Q: What does HSE03 give for tetragonal Ca$_{3}$ScPt$_{4}$ (space group P4/mmm, #123)?
A: The calculated bandgap energy is 0.00 eV.

Q: What does HSE06 hybrid DFT give for hexagonal YRu$_{2}$Hg$_{3}$ (space group P6/mmm, #191)?
A: The N(E) within ~0.2 eV of E$_{F}$ is 0.496 states/eV per atom, the spin polarization ratio near the Fermi energy is -22.32 % and the largest local spin magnetic moment μ$_{spin}$ is 1.692 Bohr magnetons.

Task: estimate the SevenNet-l3i5 (machine-learned potential) result for rhombohedral Sc$_{2}$BiS (space group R-3m, #166).
Answer: formation energy per atom -1.33 eV atom⁻¹

Task: estimate the HISS result for tetragonal UGeSe (space group I4/mmm, #139) (+1.5% uniaxial strain along [001], other dimensions held).
Answer: largest local spin magnetic moment μ$_{spin}$ 2.321 Bohr magnetons
Experiment gives unstrained UGeSe (UGeTe type, I4/mmm) an ordered moment of 0.3 μB (for U).

Q: What does Stillinger-Weber (force field) give for CdHgZn6Te8 (space group Cm)?
A: The mean atomic volume is 29.7 Å^3/atom.

Q: What does DFT (PBEsol) give for Hf6Ga2Si (space group P4/mmm)?
A: The optical reflectance for 589 nm light is 56.38 %, the refractive index at a wavelength of 589 nm is 3.609, the extinction coefficient at 589 nm is 3.442, the refractive index at a wavelength of 193 nm is 1.301 and the extinction coefficient at 193 nm is 2.317.

Task: estimate the TASK result for hexagonal YLiO$_{2}$ (space group P6$_{3}$/mmc, #194).
Answer: hole effective mass m$_{h}$* harmonically averaged over directions 1.508 m₀ and median optical transition energy 11.21 eV

Task: estimate the MACE-MPA-0 (machine-learned potential) result for monoclinic CoPdSi$_{2}$ (space group P2$_{1}$, #4).
Answer: mean atomic volume 12.4 Å^3/atom

Task: estimate the r2SCAN meta-GGA result for rhombohedral MgTa$_{3}$Fe$_{8}$ (space group R3m, #160).
Answer: net magnetization 1.26 Bohr magnetons per atom

Q: What does revTPSS give for hexagonal RhCu$_{7}$ (space group P-6m2, #187)?
A: The N(E) within ~0.2 eV of E$_{F}$ is 0.402 states/eV per atom.

Q: What does r2SCAN meta-GGA give for tetragonal RaCr$_{2}$Bi$_{2}$ (space group I4/mmm, #139) (at 1 GPa)?
A: The N(E) within ~0.2 eV of E$_{F}$ is 0.482 states/eV per atom and the largest local spin magnetic moment μ$_{spin}$ is 3.969 Bohr magnetons.

Q: What does LAK give for tetragonal Tl$_{2}$NbSCl$_{5}$ (space group I4mm, #107)?
A: The hole effective mass m$_{h}$* harmonically averaged over directions is 2.557 m₀.

Q: What does SevenNet-l3i5 (machine-learned potential) give for cubic Ca$_{6}$Tl$_{2}$O (space group Fm-3m, #225)?
A: The mean atomic volume is 28.3 Å^3/atom.

Task: estimate the DFT-LDA result for tetragonal La$_{2}$Ag$_{3}$AlSn$_{4}$ (space group P-4m2, #115).
Answer: mean atomic volume 23.1 Å^3/atom

Q: What does MACE-MPA-0 (machine-learned potential) give for CO2 (space group R-3c) (remark: doubtful: it includes the strain energy of another functional's geometry)?
A: The formation energy per atom is -1.48 eV atom⁻¹.

Q: What does HSEsol+SOC give for trigonal CoPtPd$_{2}$Si$_{5}$ (space group P3m1, #156) (+1.5% uniaxial strain along [0001])?
A: The mean atomic volume is 14.8 Å^3/atom.

Task: estimate the DFT (PBEsol) result for tetragonal Ti$_{2}$V$_{2}$Si$_{4}$As$_{3}$P (space group I4mm, #107).
Answer: bulk modulus K 153 GPa

Q: What does DFT-LDA give for PtAu2Cu4 (space group Cmmm) (remark: doubtful: it includes the strain energy of another functional's geometry)?
A: The formation energy per atom is 0.02 eV atom⁻¹.

Task: estimate the HSE06 hybrid DFT result for PbO2 (space group Fm-3m) (at 4.5 GPa).
Answer: calculated bandgap energy 0.00 eV
In the lab, PbO2 (β, P42/mnm) at ambient pressure shows an optical gap of 1.7 eV.

Task: estimate the r2SCAN meta-GGA result for monoclinic Bi$_{3}$SbS$_{3}$ (space group P2$_{1}$/m, #11) (-2% biaxial strain in the (100) plane).
Answer: mean atomic volume 30.8 Å^3/atom

Q: What does DFT (PBEsol) give for orthorhombic MgZrPt$_{4}$Ga$_{2}$ (space group Amm2, #38) (+3% biaxial strain in the (001) plane)?
A: The mean atomic volume is 16.6 Å^3/atom.

Q: What does TASK give for triclinic C$_{7}$H$_{9}$NO$_{2}$S (space group P1, #1) (at 2 GPa) (remark: doubtful)?
A: The electron band mass is 2.50 m₀.

Task: estimate the DFT-LDA result for antiperovskite Ba3SnO (space group Pm-3m) (+3% uniaxial strain along [001]).
Answer: strain energy per atom 6.100 meV per atom and uniaxial stress (tension positive) 2.086 GPa

Task: estimate the HSE06+D3 result for tetragonal Bi$_{2}$OS$_{2}$ (space group P4/nmm, #129) (at 2 GPa).
Answer: ΔV/V -2.856 %

Task: estimate the HSE06 hybrid DFT result for tetragonal Mo$_{2}$B.
Answer: mean atomic volume 12.0 Å^3/atom
In the lab, it shows a volume of 12.15 Å³/atom (diffraction).

Task: estimate the DFT (PBEsol) result for tetragonal Hf$_{8}$GaN$_{4}$ (space group I4/m, #87).
Answer: N(E) within ~0.4 eV of E$_{F}$ 0.473 states/eV per atom

Q: What does r2SCAN meta-GGA give for CoNiCu6 (space group Cmmm)?
A: The formation energy per atom is 0.08 eV atom⁻¹.

Task: estimate the r2SCAN meta-GGA result for tetragonal Cs$_{3}$OsS$_{4}$ (space group I4/mmm, #139).
Answer: density 4.433 g/cm³, average distance from each atom to its closest neighbor 2.746 Å, a-axis lattice constant 8.177 Å, lattice parameter c 8.035 Å and average Cs-site bond length (first coordination sphere) 3.670 Å

Task: estimate the DFT (PBEsol) result for rhombohedral ordered Cd$_{0.25}$Zn$_{0.75}$O (space group R-3m, #166).
Answer: Θ$_{D}$ (elastic) 437.1 K

Task: estimate the HSE06 hybrid DFT result for trigonal ScAgSe$_{2}$ (space group P-3m1, #164) (+1.5% biaxial strain in the (10-10) plane).
Answer: calculated minimum vertical band gap 2.300 eV, hole effective mass m$_{h}$* harmonically averaged over directions 0.295 m₀, strain energy per atom 2.935 meV per atom and half-trace of the in-plane stress tensor (compression negative) 1.397 GPa

Q: What does HSE06 hybrid DFT give for monoclinic K$_{2}$OsO$_{2}$F$_{4}$ (space group C2/m, #12) (remark: doubtful: two programs disagree under PBEsol)?
A: The average distance from each atom to its closest neighbor is 2.092 Å, the a-axis lattice constant is 9.856 Å, the lattice constant b is 6.018 Å, the lattice parameter c is 4.730 Å and the average nearest-neighbor distance at the 2-coordinate Os site is 1.730 Å.

Q: What does WC give for tetragonal SrZrO$_{3}$ (space group I4/mcm, #140) (at 12 GPa)?
A: The calculated bandgap energy is 3.82 eV.